Calculated properties

We ran HSE06 hybrid DFT on MnRuRhGe (F4̄3m, cubic) and found that its calculated band gap Eg is 0.0 eV. When BeZn2S3 (Imm2) is calculated with r2SCAN meta-GGA, the lowest zone-center optical phonon frequency (negative if imaginary) is 94.48 cm-1, the ⟨ε∞⟩ is 5.291 and the long-wavelength refractive index n∞ averaged over polarisation directions is 2.300. When ordered La₃Sn₀.₅Si₀.₅C (Fm3̄m, cubic) is calculated with HSE06 hybrid DFT, the DOS within ~0.4 eV of EF is 0.404 states/eV per atom, the isotropic shear modulus μ (Hill approximation) is 46.74 GPa, the polycrystalline Young's modulus (Hill) is 114.0 GPa, the elastic tensor component C11 is 148.3 GPa, the elastic tensor component C12 is 27.60 GPa and the elastic tensor component C44 is 39.37 GPa. When Cd₂HgSeTeS (C2, monoclinic) is calculated with SevenNet-0+D3(BJ) (machine-learned potential), the formation enthalpy is -0.4 eV atom⁻¹. We ran HSE06 hybrid DFT on AlIn3P2AsSb (P1) (-1% uniaxial strain along [010]) and found that its maximum first-shell As–neighbour separation r_max is 2.668 Å and its ⟨ε⊥⟩ is 0.344 %. We ran DFT (PBEsol) on NaAuAl2Se4 (I-4) and found that its orientationally averaged effective hole mass (harmonic average) is 1.362 m0 and its maximum zone-centre vibrational frequency of the computational cell is 356.3 cm-1. We ran r2SCAN meta-GGA on ZrSnO4 (Cmmm) and found that its lowest zone-center optical phonon frequency (negative if imaginary) is 124.0 cm-1, its average κL at 300 K is 29.49 W/(m K) and its mean κ_lat of the monoisotopic crystal at T = 300 K is 30.32 W/(m K). We ran DFT-LDA on PtSi (Pm3̄m, cubic) (constrained to the RuSi lattice) and found that its calculated band gap Eg is 0.0 eV. When unstrained PtSi (B31, Pnma) is measured, the band gap is 0 eV (a metal, no gap). We ran r2SCAN meta-GGA on SrAg₂GaGe (Imm2, orthorhombic) and found that its formation enthalpy is -0.3 eV atom⁻¹. When Mg₂GeSe₄ (Fd3̄m, cubic) (under 3 GPa pressure) is calculated with r2SCAN meta-GGA, the lowest zone-center optical phonon frequency (negative if imaginary) is 63.90 cm-1. We ran r2SCAN meta-GGA on IrPtNiAl₃ (P4mm, tetragonal) and found that its V/N is 13 Å³/atom. When CaMg₅Se₆ (C2/m, monoclinic) (under biaxial strain of +1% in the (100) plane) is calculated with DFT (PBEsol), the V/N is 21 Å³/atom. We ran DFT-LDA on K₂TeO₄ (I4̄2m, tetragonal) (remark: without LO-TO splitting) and found that its highest-frequency Γ mode without LO–TO splitting is 789 cm-1. We ran OFR2 on NiCuAg₃ (Cm, monoclinic) (under 16 GPa pressure) and found that its DOS within ~0.2 eV of EF is 0.388 states/eV per atom. When Pb₅Se₇ (C2/m, monoclinic) (constrained to the Sn₅Se₇ lattice) is calculated with DFT (PBEsol), the mean nearest-neighbour distance is 2.823 Å and the average distance from the Pb site to its first coordination shell is 2.848 Å. When ordered MoSe₁.₅Te₀.₅ (P6̄m2, hexagonal) is calculated with rVV10, the elastic tensor component C13 is 14.23 GPa, the elastic tensor component C33 is 53.96 GPa, the elastic tensor component C44 is 14.21 GPa and the Poisson's ratio (Voigt–Reuss–Hill average) is 0.240. We ran CAM-B3LYP on wurtzite BP and found that its V/N is 12 Å³/atom. In experiments on BP (F-43m), the volume is 11.77 Å³/atom (diffraction). We ran HSE06 hybrid DFT on InScCu2O2Te2 (P4mm) and found that its V/N is 18 Å³/atom. We ran HISS on Ag₂ScGaSSe₃ (P1, triclinic) and found that its bulk modulus K is 56 GPa. We ran r2SCAN meta-GGA on CdIn₄P₄S (R3m, rhombohedral) and found that its lowest zone-center optical phonon frequency (negative if imaginary) is 36.76 cm-1, its average κL at 300 K is 21.66 W/(m K), its lattice contribution to the thermal conductivity normal to the c axis at 300 K is 24.23 W/(m K) and its mean κ_lat of the monoisotopic crystal at T = 300 K is 22.19 W/(m K). When Hf2S3Te (P3m1) is calculated with rVV10 (remark: without LO-TO splitting), the highest-frequency Γ mode without LO–TO splitting is 307 cm-1. We ran Stillinger-Weber (force field) on HgZn3S4 (Cm) (at 0.5 GPa) (remark: without LO-TO splitting) and found that its highest-frequency Γ mode without LO–TO splitting is 464 cm-1. We ran PET-OMat-S (machine-learned potential) on In4Ga2NPSb4 (Pmm2) (remark: doubtful: the cell and its end members may not have kept one structure) and found that its mixing energy relative to In₆NPSb₄ and Ga₆NPSb₄ in the Pmm2 structure is 46.29 meV per atom. When ReRh₂ (Cmcm, orthorhombic) (under biaxial strain of +2% in the (010) plane) is calculated with SevenNet-0 (machine-learned potential), the V/N is 15 Å³/atom.